Within SG4, hexagonal zinc metatitanate (+1.2% (0001) biaxial strain) is found to have a lowest optical phonon at the zone centre (negative if imaginary) of 132.1 cm⁻¹, a mean electronic relative permittivity of 5.916, a long-wavelength refractive index (mean over directions) of 2.432 and a birefringence (extraordinary less ordinary index) of -0.265.

Within DD-RSH-CAM, MgCd₂HgS₄ in Pm (uniaxial strain ε = +2.4% along [001]) is found to have a calculated smallest direct gap of 2.623 eV.

Experimentally, ZnCO3 (R-3c) at ambient pressure has a volume of 9.39 Å³/atom (diffraction). smithsonite (zinc carbonate) in R3̄c (P = 6 GPa) was studied in r2SCAN, where its volume equals 9.0 Å³/atom.

LuH₂Se₂Cl in P2₁/m was studied in PBEsol, where its shear modulus (Hill average) equals 7.85 GPa, its Young's modulus (Hill average) equals 20.72 GPa, its Poisson's ratio (Hill average) equals 0.319, its longitudinal speed of sound in a polycrystal equals 2.357 km/s and its transverse speed of sound in a polycrystal equals 1.214 km/s.

Al₆PAs₅ in C222 (+0.75% (001) biaxial strain) was studied in r2SCAN, where its lattice constant a equals 5.684 Å, its lattice constant b equals 17.05 Å, its lattice constant c equals 5.601 Å, its density equals 3.472 g/cm³, its mean distance to the nearest neighbour equals 2.433 Å and its shortest distance from Al to its first shell of neighbours equals 2.397 Å.

AlSn3Cu2 in Fmm2 was studied in PET-OMat-S (machine-learned potential), where its formation energy equals 0.04 eV/atom.

Within PBEsol, K₂HgSe₂ in I4/mmm is found to have an electron effective mass of 0.37 m_e.

Cd₂STe in P4̄m2 (uniaxially strained by +3.6% along [100], zero transverse strain) was studied in PBEsol, where its energy relative to the unstrained cell equals 8.271 meV/atom and its uniaxial stress, positive in tension equals 2.595 GPa.

As measured, Fe2B (I4/mcm) has an ordered moment of 1.9 μB (tetragonal CuAl2-type, for Fe). Within PBEsol, tetragonal diiron boride in I4/mcm is found to have a density of states within about 0.2 eV of the Fermi level of 0.840 states/eV per atom, a spin polarisation near the Fermi level of -9.64 % and a largest spin moment on one atom of 1.690 μB.

Within MACE-MPA-0 (machine-learned potential), CaRhSn in P4/nmm is found to have a bulk modulus of 43 GPa.

Within Stillinger-Weber (force field), Hg₃ZnS₄ in R3m is found to have an elastic constant C44 of 23.27 GPa, a Poisson's ratio (Hill average) of 0.348, a longitudinal speed of sound in a polycrystal of 4.046 km/s, a transverse speed of sound in a polycrystal of 1.955 km/s and an elastic Debye temperature of 227.8 K.

Within HSE06, MnFeO3 in R3 is found to have a largest spin moment on one atom of 4.268 μB.

Within r2SCAN, AuCu in Pmma is found to have a mean distance to the nearest neighbour of 2.652 Å, a lattice constant a of 4.463 Å, a lattice constant b of 2.883 Å, a lattice constant c of 4.513 Å and a mean distance from the Cu site to its 12 nearest neighbours of 2.752 Å.

Within BEEF-vdW, Hf2SSe2Te in P3m1 is found to have an elastic constant C33 of 13.10 GPa, an elastic constant C44 of 3.58 GPa and a Poisson's ratio (Hill average) of 0.209.

Within PBEsol, LiRhF₄ in Cmmm (uniaxial strain ε = -1.2% along [010]) (remark: without LO-TO splitting) is found to have a highest zone-center phonon of 560 cm-1.

Sb2CrO2Te3 in I4/mmm was studied in PBEsol, where its transverse speed of sound in a polycrystal equals 1.718 km/s and its elastic Debye temperature equals 210.1 K.